First-principles data

[DFT (r2SCAN)] rhombohedral AlErN₂ (space group R3̄m): bulk modulus B = 213 GPa
[DFT (r2SCAN)] hexagonal HfPTc (space group P6̄2m): bulk modulus B = 226 GPa
[DFT (r2SCAN)] trigonal B₂Os₃Re (space group P3m1): bulk modulus B = 389 GPa
[r²SCAN+rVV10] triclinic N₄Nb₃O₂Rb (space group P1̄): bulk modulus B = 76 GPa
[r²SCAN+rVV10] BaBiAuTe3 (space group Cmcm): bulk modulus B = 41 GPa
[DFT (r2SCAN)] orthorhombic vanadium antimonide (VSb) (space group Cmcm): bulk modulus B = 88 GPa
[DFT (r2SCAN)] tetragonal CaEuS₂ (space group P4/mmm): bulk modulus B = 57 GPa
[DFT (r2SCAN)] orthorhombic B₄Mo₂TaV (space group Amm2): bulk modulus B = 308 GPa
[DFT-PBE] cubic AlB₂Sc₆Sn (space group Fm3̄m): bulk modulus B = 82 GPa
[DFT-PBE] L12 AuCu₃: bulk modulus B = 142 GPa [expt.: bulk modulus 152 GPa]
[r²SCAN+U] monoclinic F₆Mn₂Na₄O₇P₂ (space group P2/c): bulk modulus B = 54 GPa
[r²SCAN+rVV10] orthorhombic ordered Rb₀.₅Li₀.₅Br (space group Cmcm): bulk modulus B = 19 GPa
[r²SCAN+rVV10] tetragonal potassium uranate (K₂UO₄) (space group I4/mmm): bulk modulus B = 71 GPa
[DFT (r2SCAN)] rhombohedral sodium niobate (space group R3c): bulk modulus B = 119 GPa [expt.: NaNbO3 (Pbcm): bulk modulus 157.5 GPa (298 K)]
[DFT (r2SCAN)] hexagonal BeCrN₂ (space group P6₃mc): bulk modulus B = 294 GPa
[DFT (r2SCAN)] hexagonal LiPbZr (space group P6₃/mmc): bulk modulus B = 77 GPa
[DFT (r2SCAN)] orthorhombic InIrS (space group Pmn2₁): bulk modulus B = 122 GPa
[r²SCAN+rVV10] orthorhombic AsK (space group P2₁2₁2₁): bulk modulus B = 20 GPa
[DFT (r2SCAN)] EuTaO3 (space group Pm-3m): bulk modulus B = 204 GPa
[DFT (r2SCAN)] trigonal Ag₃Al₂Mg (space group P3̄m1), no spin: bulk modulus B = 94 GPa
[DFT (r2SCAN)] orthorhombic ordered W₀.₅Mo₀.₅Pt (space group Pmm2), no spin: bulk modulus B = 310 GPa
[DFT (r2SCAN)] tetragonal B₄ErPd (space group I4/mmm): bulk modulus B = 195 GPa
[DFT (r2SCAN)] spinel CdS₄Y₂: bulk modulus B = 68 GPa
[DFT (r2SCAN)] Yb2ZnPb (space group Fm-3m), no spin: bulk modulus B = 46 GPa